First-principles data

1. Ta2NbRh3 (space group P4/mmm): r²SCAN volume 15.6 Å³/atom
2. MgSeO4 (space group Cmcm): r²SCAN volume 12.1 Å³/atom
3. PbMgNiF6 (space group P-31c): r²SCAN+U volume 14.1 Å³/atom
4. FrTl5F6 (space group C2/m): r²SCAN volume 23.2 Å³/atom
5. Ce4Te3S4 (space group C2/m, No. 12): r²SCAN+rVV10 volume 31.1 Å³/atom
6. Cs3Sr2CeSe6 (space group C2/m): r²SCAN+rVV10 volume 35.6 Å³/atom
7. La6Pd5Ag (space group Immm, No. 71): r²SCAN volume 25.1 Å³/atom
8. CrAl3 (space group I4/mmm): r²SCAN volume 14.8 Å³/atom
9. Cu3Ag (space group P4/mmm): r²SCAN volume 12.9 Å³/atom
10. RaTl2Po2 (space group R-3m, No. 166): r²SCAN+rVV10 volume 41.3 Å³/atom
11. AgCrF4 (space group Pmna, No. 53): r²SCAN+U volume 13.2 Å³/atom
12. Y6Pt2Zn (space group Immm, No. 71): r²SCAN volume 26.0 Å³/atom
13. La4Zn2GaAl (space group R-3m, No. 166): r²SCAN volume 27.0 Å³/atom
14. CsCrO3F (space group Cc, No. 9): r²SCAN volume 19.5 Å³/atom
15. Cu2MnCr3O8 (space group R-3m, No. 166): r²SCAN+U volume 10.3 Å³/atom
16. TiNiAl (space group Amm2, No. 38): r²SCAN volume 13.8 Å³/atom
17. La2IrPdP2O2 (space group P-4m2, No. 115): r²SCAN volume 17.8 Å³/atom
18. MgAg2Ga5 (space group Pbam, No. 55): r²SCAN volume 17.8 Å³/atom
19. Zr4PdCu3 (space group Pmm2): r²SCAN volume 17.9 Å³/atom
20. Ca2IrPdAl4 (space group Amm2, No. 38): r²SCAN volume 20.0 Å³/atom
21. Cu2NpI6 (space group C2/m, No. 12): r²SCAN+U+rVV10 volume 37.4 Å³/atom
22. FrRhH4 (space group C2/c, No. 15): r²SCAN volume 17.4 Å³/atom
23. K6PuO6 (space group R-3): r²SCAN+U volume 18.7 Å³/atom
24. MgPd6As4 (space group P-6m2, No. 187): r²SCAN volume 16.5 Å³/atom
25. La6Zr8F47 (space group C2, No. 5): r²SCAN volume 15.7 Å³/atom
26. C6H10CoO6 (space group C2/c, No. 15): r²SCAN+U+rVV10 volume 8.6 Å³/atom [measured: volume 8.79 Å³/atom (165 K, diffraction)]
27. LaZn2Al2 (space group I4/mmm, No. 139): r²SCAN volume 19.8 Å³/atom [measured: volume 20.29 Å³/atom (diffraction)]
28. C13H15N3S (space group Cc, No. 9): r²SCAN+rVV10 volume 9.2 Å³/atom
29. Cs2Ce2Se3S (space group P3m1): r²SCAN+rVV10 volume 34.0 Å³/atom
30. Pb3O2Br2 (space group Pnma, No. 62): r²SCAN+rVV10 volume 25.1 Å³/atom [measured: volume 25.20 Å³/atom (diffraction)]
31. HgSe (space group Pmmn): r²SCAN+rVV10 volume 27.9 Å³/atom [measured: HgSe (F-43m): volume 28.07 Å³/atom (diffraction)]
32. AgSn2SbSe4 (space group P2/m, No. 10): r²SCAN+rVV10 volume 24.9 Å³/atom